When Hg3Zn3SeTe5 [P3m1] is calculated with PET-MAD-S 1.6 (machine-learned potential), the Hill-averaged shear modulus G_H is 17.33 GPa, the aggregate Young's modulus Y (VRH) is 45.92 GPa, the elastic stiffness coefficient c11 is 63.49 GPa, the elastic stiffness coefficient c12 is 31.88 GPa, the elastic stiffness coefficient c13 is 28.93 GPa and the elastic stiffness coefficient c33 is 89.33 GPa. When Cd5Zn2Se7 [R3m] is calculated with r²SCAN, the mean atomic volume is 27 Å³/atom. We ran PET-OMAD-S (machine-learned potential) on CaO (+2.4% strain applied along the [110] axis) and found that its E_strained − E_unstrained is 4.346 meV per atom and its uniaxial tensile stress (negative in compression) is 4.313 GPa. When Rb2ZnPo2 [Ibam] is calculated with PET-MAD-S 1.6 (machine-learned potential), the bulk modulus B is 17 GPa. We ran GGA-PBEsol on HfV3 [P4/nmm] and found that its calculated electronic band gap is 0.0 eV. When TlSe-type TlS is calculated with MACE-MPA-0 (machine-learned potential), the mean atomic volume is 28 Å³/atom. Experiment gives TlS (I4/mcm) a volume of 25.76 Å³/atom (diffraction). We ran r²SCAN on SnO2 [Fd-3m] (-3.6% [110] uniaxial strain, lateral dimensions fixed) and found that its E_strained − E_unstrained is 12.67 meV per atom and its uniaxial tensile stress (negative in compression) is -7.267 GPa. When Pb3HgS4 [P4/mmm] is calculated with r²SCAN, the mean atomic volume is 25 Å³/atom.